Simulation summary

Task: estimate the r²SCAN shifted to the HSE06 gap result for orthorhombic Ag$_{3}$RhF$_{6}$ in #69.
Answer: n(0) 1.81, electronic dielectric constant 3.26, refractive index at 589 nm 1.86, zero-frequency electronic birefringence Δn(0) 0.135, birefringence at 589 nm 0.172 and direct absorption edge (α = 1 μm⁻¹) 3.20 eV

Task: estimate the r²SCAN shifted to the HSE06 gap result for La2TmInO6 in P21/c.
Answer: n(0) 2.01, electronic dielectric constant 4.03, refractive index at 589 nm 2.04, zero-frequency electronic birefringence Δn(0) 0.040, birefringence at 589 nm 0.043 and reciprocal dispersive power 40

Task: estimate the r²SCAN shifted to the HSE06 gap result for orthorhombic Na$_{2}$SnGeO$_{4}$ in #31.
Answer: n(0) 1.90, electronic dielectric constant 3.62, refractive index at 589 nm 1.98, zero-frequency electronic birefringence Δn(0) 0.149, birefringence at 589 nm 0.185 and reciprocal dispersive power 16

Task: estimate the r²SCAN shifted to the HSE06 gap result for hexagonal KCr$_{3}$S$_{3}$ in #176.
Answer: n(0) 2.65, electronic dielectric constant 7.03, refractive index at 589 nm 3.42, zero-frequency electronic birefringence Δn(0) 0.440, birefringence at 589 nm 1.976 and direct absorption edge (α = 1 μm⁻¹) 1.88 eV

Task: estimate the r²SCAN+rVV10 shifted to the HSE06 gap result for CaLaAgSe3 in Cmcm.
Answer: n(0) 2.62, electronic dielectric constant 6.85, refractive index at 589 nm 2.86, zero-frequency electronic birefringence Δn(0) 0.048, birefringence at 589 nm 0.072 and direct absorption edge (α = 1 μm⁻¹) 2.59 eV

Task: estimate the r²SCAN shifted to the HSE06 gap result for orthorhombic CsAl$_{3}$P$_{6}$O$_{20}$ in #41.
Answer: n(0) 1.54, electronic dielectric constant 2.36, refractive index at 589 nm 1.55, zero-frequency electronic birefringence Δn(0) 0.011, birefringence at 589 nm 0.011 and reciprocal dispersive power 89

In the lab, NaSbO3 (R-3) shows a refractive index of 1.75 (powder, commercial grade, about 95% pure) and a size of the birefringence of 0.21 (at 589 nm, optically negative, rotary compensator).
Q: What does r²SCAN shifted to the HSE06 gap give for brizziite (NaSbO$_{3}$)?
A: The n(0) is 1.75, the electronic dielectric constant is 3.08, the refractive index at 589 nm is 1.78, the zero-frequency electronic birefringence Δn(0) is 0.055, the birefringence at 589 nm is 0.060 and the reciprocal dispersive power is 42.

Task: estimate the r²SCAN+U+rVV10 shifted to the HSE06 gap result for tetragonal Cs$_{2}$CrCl$_{2}$F$_{4}$ in #139.
Answer: n(0) 1.69, electronic dielectric constant 2.86, refractive index at 589 nm 1.72, zero-frequency electronic birefringence Δn(0) 0.101, birefringence at 589 nm 0.121 and direct absorption edge (α = 1 μm⁻¹) 4.97 eV

Task: estimate the r²SCAN shifted to the HSE06 gap result for M-LiTa$_{3}$O$_{8}$.
Answer: n(0) 2.12, electronic dielectric constant 4.49, refractive index at 589 nm 2.17, zero-frequency electronic birefringence Δn(0) 0.100, birefringence at 589 nm 0.111 and reciprocal dispersive power 31

Task: estimate the r²SCAN shifted to the HSE06 gap result for orthorhombic Ag$_{2}$TiSnS$_{4}$ in #31.
Answer: n(0) 2.90, electronic dielectric constant 8.39, refractive index at 589 nm 3.71, zero-frequency electronic birefringence Δn(0) 0.350, birefringence at 589 nm 0.711 and direct absorption edge (α = 1 μm⁻¹) 1.89 eV

Q: What does r²SCAN shifted to the HSE06 gap + SOC give for KAgTeCl6 in P312?
A: The n(0) is 1.96, the electronic dielectric constant is 3.82, the refractive index at 589 nm is 2.05, the zero-frequency electronic birefringence Δn(0) is 0.054, the birefringence at 589 nm is 0.074 and the reciprocal dispersive power is 13.

Task: estimate the r²SCAN shifted to the HSE06 gap result for Ba(SCN)2 in C2/c.
Answer: n(0) 1.87, electronic dielectric constant 3.51, refractive index at 589 nm 1.92, zero-frequency electronic birefringence Δn(0) 0.413, birefringence at 589 nm 0.460 and reciprocal dispersive power 24

Task: estimate the r²SCAN+rVV10 shifted to the HSE06 gap result for rhombohedral Cs$_{3}$Na$_{3}$CdBr$_{8}$ in #166.
Answer: n(0) 1.70, electronic dielectric constant 2.88, refractive index at 589 nm 1.73, zero-frequency electronic birefringence Δn(0) 0.016, birefringence at 589 nm 0.018 and reciprocal dispersive power 32

Task: estimate the r²SCAN+rVV10 shifted to the HSE06 gap result for C7H7BrN2O in P-1.
Answer: n(0) 1.82, electronic dielectric constant 3.31, refractive index at 589 nm 1.87, zero-frequency electronic birefringence Δn(0) 0.372, birefringence at 589 nm 0.414 and reciprocal dispersive power 18

Task: estimate the r²SCAN+rVV10 shifted to the HSE06 gap result for Ba2MnInS5 in Cmc21.
Answer: n(0) 2.73, electronic dielectric constant 7.46, refractive index at 589 nm 2.34, zero-frequency electronic birefringence Δn(0) 0.266, birefringence at 589 nm 0.661 and direct absorption edge (α = 1 μm⁻¹) 1.10 eV

Task: estimate the r²SCAN shifted to the HSE06 gap + SOC result for rhombohedral SrBi$_{2}$O$_{3}$(TeO$_{3}$) in #146.
Answer: n(0) 2.22, electronic dielectric constant 4.95, refractive index at 589 nm 2.35, zero-frequency electronic birefringence Δn(0) 0.166, birefringence at 589 nm 0.206 and reciprocal dispersive power 11

Q: What does r²SCAN+U shifted to the HSE06 gap give for monoclinic Zn$_{2}$CrF$_{6}$ in #14?
A: The n(0) is 1.52, the electronic dielectric constant is 2.31, the refractive index at 589 nm is 1.54, the zero-frequency electronic birefringence Δn(0) is 0.032, the birefringence at 589 nm is 0.035 and the direct absorption edge (α = 1 μm⁻¹) is 2.95 eV.

Q: What does r²SCAN shifted to the HSE06 gap give for hexagonal Ba$_{7}$Sc$_{6}$Al$_{2}$O$_{19}$ in #194?
A: The n(0) is 1.94, the electronic dielectric constant is 3.75, the refractive index at 589 nm is 1.97, the zero-frequency electronic birefringence Δn(0) is 0.050, the birefringence at 589 nm is 0.056 and the reciprocal dispersive power is 36.

Q: What does r²SCAN+U shifted to the HSE06 gap give for trigonal RaV$_{2}$F$_{6}$ in #162?
A: The n(0) is 1.51, the electronic dielectric constant is 2.27, the refractive index at 589 nm is 1.52, the zero-frequency electronic birefringence Δn(0) is 0.004, the birefringence at 589 nm is 0.004 and the reciprocal dispersive power is 68.

Task: estimate the r²SCAN shifted to the HSE06 gap result for Mg4ZnO5 in C2/m.
Answer: n(0) 1.75, electronic dielectric constant 3.07, refractive index at 589 nm 1.77, zero-frequency electronic birefringence Δn(0) 0.002, birefringence at 589 nm 0.002 and reciprocal dispersive power 57

Task: estimate the r²SCAN shifted to the HSE06 gap result for monoclinic Ru(Se$_{2}$O$_{5}$)(SeO$_{4}$) in #9.
Answer: n(0) 2.03, electronic dielectric constant 4.13, refractive index at 589 nm 2.16, zero-frequency electronic birefringence Δn(0) 0.132, birefringence at 589 nm 0.179 and direct absorption edge (α = 1 μm⁻¹) 2.21 eV

Task: estimate the r²SCAN+rVV10 shifted to the HSE06 gap result for tetragonal K$_{2}$BaNp$_{2}$S$_{7}$ in #139.
Answer: n(0) 2.76, electronic dielectric constant 7.62, refractive index at 589 nm 2.57, zero-frequency electronic birefringence Δn(0) 0.083, birefringence at 589 nm 0.764 and direct absorption edge (α = 1 μm⁻¹) 1.17 eV

Task: estimate the r²SCAN shifted to the HSE06 gap result for monoclinic LiH$_{3}$As$_{2}$O$_{7}$ in #12.
Answer: n(0) 1.66, electronic dielectric constant 2.74, refractive index at 589 nm 1.67, zero-frequency electronic birefringence Δn(0) 0.026, birefringence at 589 nm 0.027 and reciprocal dispersive power 59

Q: What does r²SCAN+rVV10 shifted to the HSE06 gap give for CsRb2Ag3P2 in R-3m?
A: The n(0) is 2.62, the electronic dielectric constant is 6.88, the refractive index at 589 nm is 3.22, the zero-frequency electronic birefringence Δn(0) is 0.088, the birefringence at 589 nm is 0.353 and the direct absorption edge (α = 1 μm⁻¹) is 1.95 eV.